[DFT (PBEsol)] CsKHCl [No. 99]: total (electronic + ionic) dielectric constant = 6
[DFT (PBEsol)] LaMnSi [P4/nmm]: mean atomic volume = 20 Å3/atom
[DFT (PBEsol)] SnGeS4 [No. 82], uniaxial strain ε = +0.8% along [100]: directional harmonic mean hole mass ⟨1/m_h*⟩⁻¹ = 0.560 m_e, energy difference ΔE with respect to the unstrained lattice = 0.020 meV per atom, σ (uniaxial, tension positive) = 0.113 GPa
[PET-OMat-S (machine-learned potential)] K3Ca2SbO6 [No. 70], applied [001]–[010] shear of +2.25%: energy difference ΔE with respect to the unstrained lattice = 1.062 meV per atom, shearing stress = 0.964 GPa
[SevenNet-l3i5 (machine-learned potential)] Pt7Ge2Si2 [No. 156] (remark: without LO-TO splitting): ω_max(Γ) = 347 cm^-1
[WC] ScTa2V [No. 25]: computed E_g = 0.0 eV
[DFT (LDA)] Y2ScAlN4 [Pmm2] (remark: doubtful: it includes the strain energy of another functional's geometry): E_f = -1.7 eV atom⁻¹
[DFT (PBE)] NaOH [No. 57]: mass per unit volume = 2.195 g/cc, mean nearest-neighbour distance = 1.439 Å, a-axis length = 3.200 Å, length of lattice vector b = 6.041 Å, unit-cell parameter c = 6.262 Å, minimum pair distance r_min around Na sites = 2.365 Å; vs measured: NaOH (Cmcm): density 2.03 g/cm³
[SCAN] h-BN, uniaxial strain ε = -2.4% along [11-20]: computed E_g = 4.1 eV; vs measured: unstrained BN (hexagonal, P63/mmc): band gap 6.0 eV
[rigid-ion Morse (force field)] TiSiO4 [No. 216], F-43m starting geometry (remark: without LO-TO splitting): ω_max(Γ) = 1057 cm^-1
[DFT (PBE)] Ga3Al2Sb5 [I-4m2]: mass per unit volume = 4.804 g/cc, mean nearest-neighbour distance = 2.694 Å, a-axis length = 4.416 Å, unit-cell parameter c = 30.91 Å, mean bond length between the Sb site and its 4 nearest neighbours = 2.695 Å
[DFT (PBE)] ZrNb2N3 [No. 139], at the lattice parameters of TiNb2N3: mean nearest-neighbour distance = 2.146 Å, mean bond length between the Zr site and its 6 nearest neighbours = 2.181 Å
[PET-MAD-S 1.6 (machine-learned potential)] antifluorite K2PtBr6: mean atomic volume = 31 Å3/atom; vs measured: volume 30.80 Å³/atom (diffraction)
[DFT (PBEsol)] Ti2N2O [No. 36], uniaxial strain ε = +1.5% along [100]: energy difference ΔE with respect to the unstrained lattice = 1.203 meV per atom, σ (uniaxial, tension positive) = 1.647 GPa
[SevenNet-0+D3(BJ) (machine-learned potential)] CdInAlO4 [No. 160], +2% [11-20] uniaxial strain, lateral dimensions fixed: energy difference ΔE with respect to the unstrained lattice = 2.977 meV per atom, σ (uniaxial, tension positive) = 3.759 GPa
[PET-OMat-S (machine-learned potential)] KEuPt2As2 [No. 164]: C44 = 14.87 GPa